{"formula": "InAlSb2", "sg": "P-4m2", "xc": "PET-MAD-S 1.6 (machine-learned potential)", "cell volume per atom [Å^3/atom]": 32.1}
{"formula": "La2YLuO6", "sg": "Pm", "xc": "PBE", "cell volume per atom [Å^3/atom]": 14.9}
{"formula": "wurtzite CdS", "sg": "P63mc", "experiment": "volume = 25.12 Å³/atom (diffraction)", "xc": "r2SCAN", "cell volume per atom [Å^3/atom]": 25.5}
{"formula": "HfS2", "sg": "P63mc", "xc": "PBE+D3(BJ)", "remark": "doubtful", "cell volume per atom [Å^3/atom]": 21.8}
{"formula": "CaMg9Co2", "sg": "P6/mmm", "case": "+1.6% [1-100] uniaxial strain", "xc": "PBEsol", "cell volume per atom [Å^3/atom]": 22.1}
{"formula": "ordered Sc0.8Ga0.2N", "sg": "R-3m", "xc": "PBEsol", "cell volume per atom [Å^3/atom]": 10.8}
{"formula": "α-cristobalite SiO2", "sg": "P41212", "case": "+1.5% biaxial strain in the (001) plane", "experiment": "unstrained SiO2 (P41212): volume = 14.11 Å³/atom (10 K, diffraction)", "xc": "r2SCAN", "cell volume per atom [Å^3/atom]": 14.8}
{"formula": "Cs2Cd2Br3F3", "sg": "R-3m", "xc": "LDA", "cell volume per atom [Å^3/atom]": 23.5}